At the r²SCAN level, orthorhombic Cl1 K2 P1 Pb1 (Cmmm) shows a volume of 33 A^3/atom.
According to MACE-MPA-0 (machine-learned potential), tetragonal Hf1 O4 Zr1 (I4_1/a) has a volume of 12 A^3/atom.
At the r²SCAN level, orthorhombic Pd3 Rb2 Se4 (Fddd) shows a volume of 27 A^3/atom.
According to MACE-MPA-0 (machine-learned potential), θ-Al2O3 has a volume of 10 A^3/atom. In experiments on it, the volume is 9.37 Å³/atom (diffraction).
At the EAM (force field) level, FePtNi (P3m1) shows a volume of 12 A^3/atom.
At the MACE-MPA-0 (machine-learned potential) level, monoclinic As1 Ga3 N1 P1 (Cm) shows a volume of 18 A^3/atom.
According to GGA-PBEsol, trigonal C5 Hf3 N1 Zr3 (P31m) has a volume of 12 A^3/atom.
At the optB88-vdW level, FeB-type HfSi shows a volume of 17 A^3/atom. When it is measured, the volume is 16.97 Å³/atom (diffraction).
According to GGA-PBEsol, orthorhombic Ni1 Pt1 Ru2 (Pmmm) has a volume of 13 A^3/atom.
According to GGA-PBE, orthorhombic Hf2 N5 Nb2 Zr1 (Imm2) has a volume of 11 A^3/atom.
At the DFT-LDA level, monoclinic Ge3 Si1 (Cm) shows a volume of 21 A^3/atom.
At the PET-OMat-S (machine-learned potential) level, orthorhombic Al2 Ga1 In1 Se1 Te3 (Immm) shows a volume of 26 A^3/atom.